[DFT-HSE06] Sr8Bi4O17 (Cm): calculated minimum direct band gap = 2.12 eV
[DFT-r2SCAN] B4 Co4 Li1 (P42/n): total magnetic moment per atom = 0.00 μB per atom
[r2SCAN+rVV10] As1 Ga1 S1 Zn1 (R3m): modulus of rigidity (G) = 42 GPa, modulus of elasticity in tension = 106 GPa
[DD-r2SCANH with spin-orbit coupling] K2 O2 Pb1 (P-1): calculated energy gap = 3.78 eV
[DFT-r2SCAN] α-LiAlH4(10-2) surface (P21/c): surface formation energy = 0.22 J m-2
[DFT-r2SCAN] B2 Ca1 Ir3(11-21) surface (P6/mmm): surface formation energy = 2.08 J m-2
[DFT-r2SCAN] As1 Ca4 Cl5 (C2/m): calculated energy gap = 2.09 eV
[DFT-r2SCAN] Al1 O3 Sn1 (P-31m): density ρ = 4.66 g/cc, energy relative to competing phases = 122 meV atom⁻¹, cohesive energy = 5.45 eV/atom
[the RPA on formation and cohesion (on r2SCAN's orbitals)] B2 YIr (Pm-3m): RPA cohesive energy = 6.60 eV/atom, RPA formation energy = -0.837 eV/atom; vs expt.: formation enthalpy = -0.683 eV/atom (powder, direct synthesis calorimetry at 1473 K)
[r2SCAN+rVV10] Bi2 S2 Te1 (R3m): total magnetic moment per atom = 0.00 μB per atom
[G0W0 with spin-orbit coupling] Ga2 Ge1 S6 Sn1 (Fdd2): calculated energy gap = 2.56 eV
[r2SCAN with spin-orbit coupling] Ba1 Sn2 (P-3m1): E_inv (r2SCAN, negative for inverted bands) = -1.47 eV